Simulation summary

HfTiVS6 (space group #156), in the unit cell of HfTiVSe6 by vdW-DF-C09 → calculated band gap 0.00 eV
ordered HgSe0.8Te0.2 (space group #160), in the unit cell of Cd5Se4Te by PBEsol0 (remark: doubtful: the k-mesh, or the interpolation on it, may be too coarse) → calculated band gap 0.24 eV
NbW3SSe7 (space group #156), at 3 gigapascals by TASK → calculated band gap 0.00 eV
CdHg3Zn4Se8 (space group #156), biaxially strained by +1.6% in the (10-10) plane, cell otherwise fixed by DFT-HSE06 → calculated band gap 0.59 eV
CdZnSSe (space group #160) by HSE06@PBE → calculated band gap 2.13 eV; vs measured: Cd0.5Zn0.5S0.5Se0.5 (wurtzite, P63mc): band gap = 2.45 eV (film, 300 K, optical transmission)
C9H5N (space group #2), at 4 gigapascals by SCC-DFTB+LJ (tight binding) → calculated band gap 3.51 eV
SnAsS3 (space group #148) by TPSSh → calculated band gap 1.47 eV
BiNbO4 (space group Cmc21), +1.5% biaxial strain in the (001) plane, other dimensions held by DFT-HSE06 → calculated band gap 3.67 eV; vs measured: unstrained BiNbO4 (phase not stated): band gap = 2.6 eV
Au4AgPd (space group #12) by DFT-PBEsol → calculated band gap 0.00 eV
HgAlNO (space group Pmma) by DFT-HSE06 → calculated band gap 3.24 eV
Cu2HgGeTe4 (space group #42) by r²SCANh → calculated band gap 0.31 eV
MgGeN2 (space group #166), uniaxial [1-100] strain of -0.5% by TM → calculated band gap 2.58 eV; vs measured: MgGeN2 (Pna21): band gap = 4.28 eV (film, optical transmittance)
NiCdF6 (space group #148), +2% [0001] uniaxial strain, lateral dimensions fixed by MN12-SX → calculated band gap 4.35 eV
V7Ga2O6 (space group #12), in the unit cell of Ti7Ga2O6 by DFT-PBEsol (remark: doubtful) → calculated band gap 0.00 eV
Al3Sb2As (space group Cmcm), +2.4% uniaxial strain along [001] by HSEsol → calculated band gap 0.00 eV
ordered MnSn0.5Ge0.5 (space group #107), +1% (001) biaxial strain by DFT-HSE06 → calculated band gap 0.00 eV
VMo3S7Se (space group P3m1) by DFT-r2SCAN → calculated band gap 0.00 eV
Cd2Sn2SeS3 (space group I4/mmm) by DFT-HSE06 → calculated band gap 0.00 eV
ordered Hg0.5Zn0.5Se (space group #8), uniaxial [11-20] strain of -1.5% by DFT-HSE06 → calculated band gap 0.70 eV
C4H7I2NTe2 (space group Cc), +1.2% uniaxial strain along [001] by DFT-HSE06 → calculated band gap 2.75 eV
BaAgAsO4 (space group #112), in the unit cell of BaAgPO4 by DFT-HSE06 → calculated band gap 3.60 eV
HfTaTeSSe2 (space group #6), biaxially strained by +2.4% in the (001) plane, cell otherwise fixed by HSE12 → calculated band gap 0.00 eV
SrCaMg2Zn2Ge4 (space group C222) by WC → calculated band gap 0.00 eV
ordered Zn0.25Mg0.75S (space group #215) by DFT-HSE06 → calculated band gap 4.31 eV
Ti2ScN (space group #160) by DFT-HSE06 → calculated band gap 0.00 eV
Fe6GeSn (space group P4/mmm) by PBEsol+DMFT → calculated band gap 0.00 eV
thortveitite (Sc2Si2O7) (space group #12), at 10 gigapascals by DFT (LDA) → calculated band gap 4.47 eV
Nb3Au2 (space group I4/mmm), -1% biaxial strain in the (001) plane by TM → calculated band gap 0.00 eV
BaVAs2O8 (space group C2/m), +1% biaxial strain in the (001) plane by MVS (remark: doubtful: the gap is so narrow that the bands may be crossed or inverted) → calculated band gap 0.13 eV
SnZrS2Se2 (space group C2/m) by LDA+SOC → calculated band gap 0.00 eV
CaAuP (space group #119) by AM05+U+SOC → calculated band gap 0.00 eV
YPdAl5 (space group #123), uniaxial [100] strain of +1% by DFT-HSE06 → calculated band gap 0.00 eV